DFT results

LDA run on rhombohedral NbO4Zr [No. 166], -2.25% uniaxial strain along [11-20] finished: theoretical energy band gap = 0.00 eV
GGA-PBE run on ordered Zn0.5Mg0.5O, atomically thin sheet finished: theoretical energy band gap = 1.30 eV
MS2 run on Hf3N4 [Fd-3m] finished: theoretical energy band gap = 1.06 eV; vs observed: Hf3N4 (cubic (c-Hf3N4), I-43d): band gap 1.8 eV
HSE run on BiGaGeTe4, atomically thin sheet finished: theoretical energy band gap = 0.00 eV
PBE+D3(BJ) run on delta-GaSe, -1.2% biaxial strain in the (0001) plane finished: theoretical energy band gap = 1.12 eV; vs observed: GaSe (P63mc): band gap 2.3 eV (film, 3 layers, 77 K, scanning tunnelling spectroscopy)
HSE06@PBE run on rhombohedral AlO3Y [No. 155] finished: theoretical energy band gap = 5.91 eV
PBE+D3(BJ) run on Ta2Pt3SSe9 [P3m1] finished: theoretical energy band gap = 0.00 eV
HSE06@PBE run on 3R-MoS2 [No. 160], +2.4% uniaxial strain along [11-20] finished: theoretical energy band gap = 1.21 eV